PBEsol gives In3NiPd (11-20) (space group P3m1) (slab thickness = 8.9 Å) (remark: doubtful) a density of states within about 0.2 eV of the Fermi level of 0.490 states/eV per atom.

RPBE gives TiZrSi2 (010) (space group Pmc2_1) (slab thickness = 10.4 Å) a density of states within about 0.2 eV of the Fermi level of 0.735 states/eV per atom.

PBEsol predicts that AlZr2C MAX phase (11-20) (space group P6_3/mmc) (slab thickness = 8.2 Å) has a density of states within about 0.2 eV of the Fermi level of 0.742 states/eV per atom.

PBE gives tantalum monoboride (001) (space group Fm-3m) (slab thickness = 11.5 Å) a density of states within about 0.2 eV of the Fermi level of 0.234 states/eV per atom.

PBE predicts that δ-tungsten mononitride (11-20) (slab thickness = 4.3 Å) has a density of states within about 0.2 eV of the Fermi level of 0.670 states/eV per atom.

r2SCAN+rVV10 gives a (10-10) film of Hf (about 11 Å thick, with Sc for the outermost Hf) a density of states within about 0.2 eV of the Fermi level of 0.944 states/eV per atom.

PBE predicts that CrWSi4 (space group C2/m) has a density of states within about 0.2 eV of the Fermi level of 0.119 states/eV per atom.

r²SCAN gives tetrapalladium sulfide (100) (space group P-42_1c) (slab thickness = 7.7 Å) a density of states within about 0.2 eV of the Fermi level of 0.557 states/eV per atom.

r²SCAN gives PbMg (100) (space group Pmma) (slab thickness = 10.7 Å) (remark: doubtful) a density of states within about 0.2 eV of the Fermi level of 0.417 states/eV per atom.

rSCAN gives 2H-TaS2 (space group P63/mmc) a density of states within about 0.2 eV of the Fermi level of 0.728 states/eV per atom.

LDA predicts that nickel monosilicide (010) (space group Pmmn) (slab thickness = 13.1 Å) has a density of states within about 0.2 eV of the Fermi level of 0.318 states/eV per atom.

PBEsol gives a slab model of the (001) surface of YbSi (≈8 Å thick, Si → Sb substitution at the outermost Si sites) (remark: doubtful) a density of states within about 0.2 eV of the Fermi level of 0.280 states/eV per atom.

PBEsol predicts that the (110) surface of LiAuCuIn (space group F-43m) (8.8 Å film) has a density of states within about 0.2 eV of the Fermi level of 0.385 states/eV per atom.

PBEsol gives a slab model of the (110) surface of indium antimonide (≈12 Å thick, Sb → N substitution at the outermost Sb sites) (remark: doubtful) a density of states within about 0.2 eV of the Fermi level of 0.417 states/eV per atom.

vdW-DF2 gives the (110) surface of rock-salt TiC (space group Fm-3m) (15.3 Å film) a density of states within about 0.2 eV of the Fermi level of 0.335 states/eV per atom.

PBE predicts that the (110) surface of Al (space group Fm-3m) (4.3 Å film) (remark: doubtful) has a density of states within about 0.2 eV of the Fermi level of 0.468 states/eV per atom.

LDA gives Ti2ZrN3 (space group I4/mmm) a density of states within about 0.2 eV of the Fermi level of 0.369 states/eV per atom.

When Co2CaAs2 (I4/mmm) is measured, the ordered moment is 0.37 μB (for Co, 10 K, saturation magnetisation). PBEsol gives Co2CaAs2 (space group I4/mmm) a density of states within about 0.2 eV of the Fermi level of 0.571 states/eV per atom, a spin polarisation near the Fermi level of 23.74 % and a largest spin moment on one atom of 0.602 μB.

PBE+SOC gives hcp Ru (space group P63/mmc) a density of states within about 0.2 eV of the Fermi level of 0.809 states/eV per atom.

LDA gives a slab model of the (010) surface of MoTi (film thickness ~12 Å, {110}-oriented with respect to the parent cubic axes, Ta in place of the outermost Ti) a density of states within about 0.2 eV of the Fermi level of 1.117 states/eV per atom.

RPBE predicts that the (100) surface of Ni2GeSi (space group P21) (4.5 Å film) has a density of states within about 0.2 eV of the Fermi level of 0.411 states/eV per atom.

PBEsol predicts that BiInAg2Li4 (11-20) (space group R3m) (slab thickness = 11.6 Å) has a density of states within about 0.2 eV of the Fermi level of 0.290 states/eV per atom.

SCAN predicts that the (11-20) surface of MoIr (space group P-6m2) (8.3 Å film) has a density of states within about 0.2 eV of the Fermi level of 1.011 states/eV per atom.

LDA (VWN) gives the (001) surface of α-MoSi2 (space group I4/mmm) (3.9 Å film) a density of states within about 0.2 eV of the Fermi level of 1.147 states/eV per atom.